First-principles data

When Mg2CrAsO6 [Cmcm, #63] is calculated with PBE+U, the magnetic moment is 0.0 μB per atom.

We ran HSE06 on PbReF6 [R-3] and found that its magnetic moment is 0.4 μB per atom.

We ran r2SCAN on MnPt3 [P4/mmm, #123] ((001) plane strained biaxially by +1.6%) and found that its magnetic moment is 0.0 μB per atom. Experimentally, unstrained MnPt3 (Pm-3m) has a saturation moment per atom of 1.01 μB.

When TaNbCo4 [P-3m1, #164] (P-3m1-ordered, unlike-pair fraction 62%) is calculated with PBEsol, the magnetic moment is 0.2 μB per atom.

When Zr4FeIr3 [I4/mmm, #139] is calculated with PBEsol, the magnetic moment is 0.2 μB per atom.

When CeCuHf2N4 [Cmcm, #63] is calculated with r2SCAN, the magnetic moment is 0.1 μB per atom.

When OsCl4 [Cmmm, #65] is calculated with HSE06+D3, the magnetic moment is 0.0 μB per atom.

We ran PBEsol on CoRuCu16 [C2/m, #12] and found that its magnetic moment is 0.1 μB per atom.

When ScTi4Tl5 [P4/mmm, #123] is calculated with TM (remark: doubtful: the cells may be in different spin or electronic states, so their differences needn't come from the stated change), the magnetic moment is 0.1 μB per atom.

When Sr3Ir2CrO9 [Cmcm, #63] is calculated with PBE+U, the magnetic moment is 0.2 μB per atom.

We ran r2SCAN on Li2NiO2 [P-3m1] (spins parallel) and found that its magnetic moment is 0.4 μB per atom.

When MnFeIr2Co2In2 [P-4m2] (P-4m2 order with 67% unlike pairs) is calculated with r2SCAN, the magnetic moment is 1.2 μB per atom.

When MnNiGe [P63/mmc, #194] is calculated with r2SCAN, the magnetic moment is 1.3 μB per atom.

When FeCo3Zn4 [P4/mmm, #123] ((001) plane strained biaxially by +3%) is calculated with OFR2, the magnetic moment is 0.8 μB per atom.

We ran PBEsol on an isolated sheet of CoI2 and found that its magnetic moment is 0.3 μB per atom.

We ran HSE06 on Mn2O3 [R-3] (-2% biaxial strain in the (0001) plane) and found that its magnetic moment is 1.6 μB per atom.

We ran HSE06 on RbIrBiO6 [P312] and found that its magnetic moment is 0.3 μB per atom.

We ran PBEsol+SOC on URhIn [P-62m, #189] ((0001) plane strained biaxially by +1%) and found that its magnetic moment is 0.5 μB per atom.

We ran MS-B86bl on MnCdAl2 [I4/mmm] and found that its magnetic moment is 0.0 μB per atom.

We ran PBEsol on FrMnAs [P4/nmm, #129] and found that its magnetic moment is 0.0 μB per atom.

When VHf2Se6 [P-31m, #162] is calculated with r2SCAN, the magnetic moment is 0.1 μB per atom.

When NiSeO3 [Pnma, #62] ((001) plane strained biaxially by -4.5%) is calculated with HSE06 (remark: not the ground state), the magnetic moment is 0.4 μB per atom.

We ran PBEsol on TiVCr2N4 [P2/m, #10] (remark: doubtful: it relaxed to a cell whose proportions differ from the given one's by over 8%) and found that its magnetic moment is 0.5 μB per atom.

When K2BaIrO4 [I-4m2, #119] is calculated with AK13, the magnetic moment is 0.0 μB per atom.

When YInRu2O7 [Imma, #74] is calculated with r2SCAN-L (remark: not the ground state), the magnetic moment is 0.2 μB per atom.

When RuPtPdCu [F-43m, #216] is calculated with HSE06, the magnetic moment is 0.9 μB per atom.

When Ce2CuRuSi2 [P-4m2] is calculated with LDA, the magnetic moment is 0.1 μB per atom.

We ran PBEsol on La2Fe3ZnSb4 [P-4m2, #115] and found that its magnetic moment is 0.2 μB per atom.

When RaCrS2 [P4/nmm, #129] (biaxially strained by +4.5% in the (001) plane, cell otherwise fixed) is calculated with TASK, the magnetic moment is 1.0 μB per atom.

When Mn2PdNiSb2 [R3m, #160] (biaxially strained by +2% in the (0001) plane, cell otherwise fixed) is calculated with LDA, the magnetic moment is 1.3 μB per atom.

When MnRhNiAl [Pmmm, #47] is calculated with PBEsol+SOC, the magnetic moment is 1.1 μB per atom.

When alpha-NiMoO4 ((100) plane strained biaxially by +1.6%) is calculated with r2SCAN, the magnetic moment is 0.3 μB per atom.